Simulation summary

| crystal | space group | system | functional | remark | result | expt. |
|---|---|---|---|---|---|---|
| CuIn | I4/m, no. 87 | neutral interstitial He atom, 24-site supercell, μ_In at the In-rich limit | PBEsol | - | formation energy 0.96 eV | - |
| Ga7CoN8 | Fmmm, no. 69 | short dopant–dopant distance | PBEsol | - | interaction energy of the pair (negative for attraction) -0.055 eV | - |
| TiGaAl | I4_1/amd, no. 141 | (001) face, 18.0 Å slab | LDA | - | surface energy 1.85 J/m² | - |
| Mg3Cd3S2Se4 | P3m1, no. 156 | Al dopant on a Cd site (next to 3 S and 1 Se), 1/12 substitution | HSE06 | - | theoretical widest gap near the Fermi level 1.485 eV; theoretical gap between filled and empty levels 0.000 eV | - |
| Sn3GeSi2 | Cm, no. 8 | neutral antisite Sn on the Ge sublattice (next to 1 Si and 3 Sn), 36 atoms per supercell | LAK | - | theoretical widest gap near the Fermi level 0.717 eV; theoretical gap between filled and empty levels 0.717 eV | - |
| PtGe2 | P2_1/c, no. 14 | - | HSE12s | - | density of states within about 0.4 eV of the Fermi level 0.344 states/eV per atom | - |
| Sc2Zr2O7 | C2/m | - | optB88-vdW | - | formation energy -3.69 eV per atom | - |
| Sr2Ba3CdPb2Te8 | C2/m, no. 12 | - | LDA | doubtful: it includes the strain energy of another functional's geometry | energy of mixing from SrBa2PbTe4 and SrCd2PbTe4 in the P2/m structure 45.85 meV/atom | - |
| MgSc4AgZn2 | R-3m, no. 166 | - | HSE06 | - | theoretical band gap 0.00 eV | - |
| L21 Co2FeSi | - | - | PBEsol | - | density of states within about 0.4 eV of the Fermi level 1.074 states/eV per atom; spin polarisation near the Fermi level -66.51 %; largest spin moment on one atom 2.732 μB | ordered moment = 2.6 μB (L2_1 full Heusler, for Fe, 300 K, XMCD at L2) |
| φ-AgIn2 | - | Cd dopant on an Ag site, 12.5% Cd-doped | vdW-DF3-opt1 | - | density of states within about 0.4 eV of the Fermi level 0.398 states/eV per atom | - |
| Ca3CuN2O | P4/mmm, no. 123 | (110) face, 7.4 Å slab | HSE06 | - | work function 3.45 eV | - |